SnCl3Br (space group Pmn21, orthorhombic) by optB88-vdW => average volume per atom 32.4 Å³ per atom
AgAlSe2 (space group P3m1), +0.5% uniaxial strain along [1-100] by PBEsol => average volume per atom 20.9 Å³ per atom [observed: unstrained AgAlSe2 (I-42d): volume = 23.83 Å³/atom (diffraction)]
Nb2CoIr (space group P4/mmm, tetragonal) by rVV10 => average volume per atom 15.7 Å³ per atom
Y2BiO2 (space group I4/mmm, tetragonal) by r²SCAN+SOC => average volume per atom 20.1 Å³ per atom
Na2H2ClF3 (space group Pm), +1.5% biaxial strain in the (001) plane by PBEsol => average volume per atom 14.7 Å³ per atom
L12 VCo3 by SCAN => average volume per atom 10.4 Å³ per atom [observed: VCo3 (P6/mmm): volume = 11.21 Å³/atom (diffraction)]
SrCdF4 (space group I41/a, tetragonal) by r2SCAN => average volume per atom 14.6 Å³ per atom
GdY5Ag4Al2 (space group I4/mmm, tetragonal) by PBEsol => average volume per atom 23.0 Å³ per atom